First-principles data

Ba₈LaYC₁₀ [P4] by r2SCAN meta-GGA -> calculated VBM–CBM gap 0.00 eV
Bi2RuFeO6 [R-3m] by DFT (PBEsol) -> volume per atom 12.6 Å^3/atom
C₇H₆Cl₄N₂O₂ [Cc], at 4 GPa by rVV10 (remark: doubtful) -> average electron effective mass 2.25 m0
benitoite-type BaSi₄O₉ by SevenNet-l3i5 (machine-learned potential) -> elastic stiffness constant C44 67.27 GPa, νH 0.272, isotropic aggregate VP 7.981 km/s, transverse sound velocity vt of the polycrystalline aggregate 4.464 km/s, elastic Debye temperature θD 634.4 K
MoSeTe [C2/m] by rVV10 -> bulk modulus K 41 GPa
lanthanum cobalt oxide [Imma], at 3 GPa by WC -> total magnetic moment per atom 0.24 μB/atom [experimental value: LaCoO3 (perovskite, pseudocubic): saturation moment per atom = 0.7 μB (10 K, per Co, at 25 kOe in plane; epitaxial film, tensile-strained on SrTiO3/Si(100), SQUID magnetometry)]
Al₂Sn₂O₇ [C2/c], on the lattice of Al2Ge2O7 by r2SCAN meta-GGA -> hole eff. mass (directional harmonic avg.) 1.294 m0
NaAuI₆ [P-1] by HSE06 hybrid DFT -> E_f -0.50 eV/atom
niobia [Pmma], +2% biaxial strain in the (001) plane by HSE06 hybrid DFT -> calculated minimum direct band gap 3.245 eV [experimental value: unstrained Nb2O5 (orthorhombic, Pbam): band gap = 3.5 eV]
CsCdSb [P6₃mc] by MACE-MPA-0 (machine-learned potential) -> arithmetic mean of the Voigt and Reuss shear moduli 6.83 GPa, Young's modulus (Voigt–Reuss–Hill average) 18.16 GPa, elastic stiffness constant C11 41.71 GPa, elastic stiffness constant C12 17.31 GPa, elastic stiffness constant C13 3.21 GPa, elastic stiffness constant C33 33.41 GPa
WAl₅ [R32], +2% biaxial strain in the (10-10) plane by r2SCAN+SOC -> volume per atom 15.6 Å^3/atom
CO2 [Pa-3], +3% uniaxial strain along [110] by DFT-LDA -> average electron effective mass 1.59 m0
NbP2 [C2/m], +2% biaxial strain in the (001) plane by DFT (PBEsol) -> E_strain 11.62 meV/atom, average in-plane stress (σxx + σyy)/2 (tensile > 0) 5.522 GPa
CaCo₂As₂ [I4/mmm] by r2SCAN+rVV10 -> average DOS within approximately ±0.2 eV of the Fermi level 0.439 states/eV per atom, spin polarisation in the vicinity of the Fermi level 13.68 %, maximum spin magnetic moment on a single atom 0.855 μB [experimental value: ordered moment = 0.37 μB (for Co, 10 K, saturation magnetisation)]
ZrPt₂S₂Se₄ [P3m1] by HSEsol -> calculated VBM–CBM gap 0.48 eV
MgZn₃Se₂Te₂ [P3m1] by HSE06 hybrid DFT -> calculated VBM–CBM gap 1.70 eV